hexagonal NiSe in P6_3/mmc, hexagonal (at 5 GPa) was studied in PET-OMat-S (machine-learned potential), where its volume per atom equals 14.8 A^3/atom. Experiment gives NiSe (P63/mmc) at ambient pressure a volume of 15.55 Å³/atom (diffraction).

Cd2Au3 in P-3m1, trigonal was studied in SevenNet-0 (machine-learned potential), where its volume per atom equals 21.5 A^3/atom.

Within DFT-LDA, Zr2FeSe2S2 in Cm (+0.5% biaxial strain in the (001) plane) is found to have a magnetic moment per atom of 0.29 Bohr magnetons per atom.

Within PET-OMat-S (machine-learned potential), t-Te (remark: without LO-TO splitting) is found to have a highest-frequency Γ mode without LO–TO splitting of 134 1/cm. As measured, Te (P3121) has a highest zone-centre phonon of 141 cm⁻¹ (Raman at room temperature).